Simulation summary

* tetragonal Al2ZnGeSb4 (space group I-4, no. 82): QSGW with the vertex band gap by QSGW with the vertex 0.80 eV, least direct gap by QSGW with the vertex 0.98 eV
* orthorhombic Ag5KSi3O9 (space group P212121, no. 19): DFT-r2SCAN theoretical band gap 1.70 eV
* GaTa2C MAX phase(10-10): DFT-r2SCAN work function 3.99 eV
* BaCu2O4 (space group Cmmm): HSE06+D3 energy of formation -1.22 eV per atom
* tetragonal MgAs4 (space group P41212, no. 92), temperature: 300, bands: hse06, carriers: holes, doping: 19: AMSET without the carriers' screening of phonons (r2SCAN's bands fitted to HSE06's, with spin-orbit coupling) mobility of holes at 300 K by AMSET 30 cm²/(V s), mobility of holes at 300 K by AMSET along the second-best axis 26 cm²/(V s), share of polar phonons in the pure crystal's scattering of holes at 300 K 97 %, rate at which polar phonons scatter holes in the pure crystal at 300 K 41.4 per ps, mobility with 10¹⁹ holes per cm³ at 300 K by AMSET 20 cm²/(V s), conductivity with 10¹⁹ holes per cm³ at 300 K by AMSET 31 S/cm
* monoclinic Sc5Se6 (space group C2/m, no. 12): DFT-r2SCAN width of the clear window above the lowest plasmon 0.00 eV, width of the hyperbolic range of photon energy 0.00 eV, chroma C* 18, lightness L* 43, redness a* -5, yellowness b* -17
* Cu3GeO4 (space group C2/m), temperature: 300: r2SCAN+U share of the heat-carrying phonons' scattering that is by four-phonon collisions at 300 K by the Boltzmann equation in r2SCAN+U 11.9 %, free path beyond which half of the heat is carried at 300 K by the Boltzmann equation in r2SCAN+U 100.2 nm, rise in the lattice thermal conductivity in r2SCAN+U at 300 K with one isotope of each element 2.5 %
* AlTe (space group P63/mmc), temperature: 300: r2SCAN+rVV10 lattice thermal conductivity in its best direction at 300 K by the Boltzmann equation in r2SCAN 24.46 W/(m K), mean lattice thermal conductivity with one isotope of each element at 300 K by the Boltzmann equation in r2SCAN 19.11 W/(m K), share of the heat-carrying phonons' scattering that is by four-phonon collisions at 300 K by the Boltzmann equation in r2SCAN 14.6 %, free path beyond which half of the heat is carried at 300 K by the Boltzmann equation in r2SCAN 104.2 nm, lattice thermal conductivity along a at 300 K by the Boltzmann equation in r2SCAN 24.46 W/(m K), lattice thermal conductivity along b at 300 K by the Boltzmann equation in r2SCAN 24.46 W/(m K)
* tetragonal ReSi2 (space group I4/mmm, no. 139): DFT-r2SCAN volume 13.0 Å³ per atom [experiment: volume = 12.58 Å³/atom (diffraction)]
* tetragonal SnNb2Hf(1 1 2) (space group P42/mmc, no. 131): DFT-PBEsol work function 3.93 eV
* rhombohedral Mo2Rb3N5 (space group R-3c, no. 167), NSP calculation: DFT-HSE06 theoretical least direct gap 2.23 eV, density 3.74 g/cm³
* Sr3La2O5 (space group I4/mmm): DFT-r2SCAN least plasma energy over polarisations 0.27 eV, ratio of the second-greatest to the greatest of the three principal plasma energies 1, share of sunlight that a flat surface absorbs 55 %, transmittance of daylight through a film 10 nm thick 83 %, plasmonic quality −ε1/ε2 at 633 nm 0.70, reflectance at 633 nm 48 %
* tetragonal PaAsSe (space group P4/nmm, no. 129): DFT-PBEsol (remark: the magnetic order is undecided) largest atomic moment 0.33 μB, magnetisation 0.00 T, size of the spin polarisation at Fermi level 0.00 %, lead of parallel spins over the best other order -2 meV per magnetic atom
* cubic AgRhMg2 (space group Fm-3m, no. 225): DFT-PBEsol volume 15.9 Å³ per atom
* Sm2O2Te (space group I4/mmm), temperature: 300: Boltzmann equation in PET-OMat, on a structure that the potential relaxed and DFT didn't mean lattice thermal conductivity at 300 K by the Boltzmann equation in a learned potential 8.89 W/(m K), lattice thermal conductivity in its best direction at 300 K by the Boltzmann equation in a learned potential 11.68 W/(m K), lattice thermal conductivity in its worst direction at 300 K by the Boltzmann equation in a learned potential 3.31 W/(m K), ratio of the best direction's lattice thermal conductivity to the worst's at 300 K by the Boltzmann equation in a learned potential 3.53, mean lattice thermal conductivity with one isotope of each element at 300 K by the Boltzmann equation in a learned potential 9.33 W/(m K), mean width of the phonons, as a share of their frequency, at 300 K by the Boltzmann equation in a learned potential 1.22 %
* tetragonal CuNiThSi2 (space group I-4m2, no. 119): DFT-PBEsol bulk modulus 156 GPa
* orthorhombic Cd2MgRbCsTe4 (space group P212121, no. 19): r2SCAN+rVV10 with the gap of HSE06, with independent particles film's extinction coefficient k at 248 nm 1.49, film's refractive index n at 248 nm 2.63
* ScZr3C4 (space group Pm-3m): DFT-r2SCAN bulk modulus 213 GPa
* ramsdellite-type TiO2: DFT-r2SCAN net moment 0.00 μB per atom
* tetragonal Sc5PS4 (space group I4/m, no. 87): DFT-PBEsol resistivity at 300 K 20.2 μΩ cm
* orthorhombic GaMgSiAs3 (space group P2221, no. 17): r2SCAN+rVV10 shear modulus 37 GPa, Young's modulus 93 GPa
* rhombohedral BeMg3S4 (space group R3m, no. 160): DFT-r2SCAN shear modulus 41 GPa, Young's modulus 103 GPa
* tetragonal GaZnCo4FeSc (space group I41md, no. 109): DFT-PBEsol shear modulus 90 GPa, Young's modulus 232 GPa
* Cs3Ga2(AsO4)3 (space group Cm): DFT-r2SCAN volume 19.0 Å³ per atom